Experiment gives PdSn4 (Ccce) a volume of 23.55 Å³/atom (diffraction). We ran MACE-MPA-0 (machine-learned potential) on PdSn₄ intermetallic [Ccce] and found that its mean atomic volume is 24.6 Å^3/atom. Measurements on unstrained Mg3As2 (cubic, Ia-3) find a band gap of 2.6 eV. When Mg₃As₂ (magnesium arsenide) [Pn3̄m] (with the lattice vectors of Mg₃P₂) is calculated with DFT-HSE06, the theoretical bandgap energy is 1.50 eV. When Mo3ReS4Se4 [P3m1] (+2% biaxial strain in the (0001) plane) is calculated with PBE+D3(BJ), the strain perpendicular to the (0001) plane is -1.100 %. We ran revPBE on W2Ti2Si3Ge [Pmm2] and found that its mean atomic volume is 15.3 Å^3/atom. When NiCu intermetallic [Pm3̄m] is calculated with SevenNet-l3i5 (machine-learned potential), the mean atomic volume is 11.1 Å^3/atom. We ran DFT-r2SCAN on B₂Al₃P₄As [R3m] and found that its theoretical E_g^dir is 1.006 eV. When ordered W₀.₅Mo₀.₅SSe [P3m1] (-4.5% biaxial (0001) strain at constant perpendicular cell length) is calculated with PET-MAD-S 1.6+D3(BJ) (machine-learned potential), the strain energy E_s is 65.50 meV per atom and the direction-averaged in-plane stress σ_ip (positive for tension) is -13.06 GPa. Experiment gives NiF2 (P42/mnm) a band gap of 9.0 eV. When rutile-type nickel fluoride is calculated with DFT-r2SCAN, the theoretical bandgap energy is 3.03 eV. When ordered KTa₀.₅Nb₀.₅O₃ [Amm2] is calculated with DFT-r2SCAN, the a-axis length is 7.971 Å, the b is 5.676 Å, the c is 5.687 Å, the density is 5.783 g/cm3 and the mean NN distance is 2.103 Å. When ZnCu2O3 [P4/nmm] is calculated with rev-vdW-DF2, the mean atomic volume is 12.5 Å^3/atom. When spinel manganese chromite is calculated with DFT-PBE, the highest spin magnetic moment among all atomic sites is 4.199 μ_B. We ran MACE-MPA-0 (machine-learned potential) on the tantalum palladium silicide Ta₃PdSi₄ [Pm] (remark: doubtful: it relaxed to a cell whose proportions differ from the given one's by over 8%) and found that its bulk modulus K is 197 GPa. When MnCoPt₄Al₂ intermetallic [R3̄m] (5 GPa) is calculated with DFT (LDA), the net spin moment is 0.69 μ_B/atom. When the cobalt nickel germanide CoNiGe₂ [P2₁] is calculated with revPBE, the density of states within about 0.2 eV of the Fermi energy is 0.503 states/eV per atom. We ran DFT (LDA) on ZrGeO4 [P-4m2] and found that its CBM effective mass is 0.26 mₑ. We ran PET-OMat-S (machine-learned potential) on PbGeSi₁₀ [Cm] and found that its mean atomic volume is 22.0 Å^3/atom.